Computed values

Crystal; Space group; Case; Functional; Remark; Theoretical E_gap [eV]; experiment
Ba₂HfS₂Se₂; I4/mmm; -; TASK; -; 1.48; -
CuIn₂Ni₂; -; slab cut parallel to the (11-20) plane, slab thickness of about 8 Å, indexed in the ordered cell, In atoms nearest the surface replaced with Al; HSE; -; 0.00; -
Ru₂Ti₃; P4/mmm; (101) face, 11.9-Å-thick slab; HSE; -; 0.00; -
BaIn4Ge2; P42/mnm; (001) surface, 11.2 Å film; SOGGA; -; 0.00; -
Co₄IrRu; Amm2; (010) face, 7.8-Å-thick slab; HSE; -; 0.00; -
TaVO5; P-1; -; HSE; -; 3.08; -
PdSe; P42/mmc; (101) surface, 12.7 Å film; r2SCAN+SOC; -; 0.00; PdSe (B34, P42/m): band gap = 0.2 eV (polycrystal, thermal gap, n-type)
I₂Se₂Zr; C2/m; ultrathin sheet, 4 layers thick; HSE06+D3; -; 2.05; -
Ga₂In₂S₃Se; Fmm2; -; HSE; -; 0.41; -
O₈Sb₂SrZn₂; P-3; -; sX-LDA; -; 3.41; -
RbCl2F; P4/mmm; -; HSE12; -; 4.79; -
Nowotny–Juza AsLiZn; -; (110) face, 8.3-Å-thick slab; HSE; -; 1.67; bulk AsLiZn (F-43m): band gap = 1.51 eV (300 K, optical absorption edge)
InSbS3Se; P1; -; TASK; -; 2.74; -
ordered ZnSe₀.₆Te₀.₄; R3m; (11-20) face, 8.2-Å-thick slab; HSEsol; -; 2.56; -
ordered Mg₀.₅Cd₀.₅Te; Pmn2₁; -; r²SCAN; -; 2.00; -
Ag2GeTe3; Cmc21; -; MGGAC; -; 0.88; Ag2GeTe3 (phase not stated): band gap = 0.25 eV (existence of the compound disputed)
CrIrNi; -; slab cut parallel to the (010) plane, roughly 8 angstroms thick, using the ordered phase's crystallographic axes; MS1; -; 0.00; -
AgSbSe3; C2/m; (100) surface, 6.8 Å film; LDA; -; 0.00; -
CoPdTiZr; P4mm; (110) face, 4.2-Å-thick slab; HSE; -; 0.00; -
SrTeO4; Pbcn; (100) surface, 8.4 Å film; LDA; -; 1.53; -
AgScSe₂; P2₁2₁2₁; (001) face, 19.6-Å-thick slab; HSE; -; 1.76; -
Br₃FrMn; P6₃/mmc; -; HSE12s; not the ground state; 4.52; -
Cl₄LiTl; C2/m; ultrathin sheet, 2 layers thick; r2SCAN+D3(BJ); -; 2.68; -
CdGeN₂; I-42d; (110) face, 3.5-Å-thick slab; PBEsol+D3(BJ); -; 1.27; -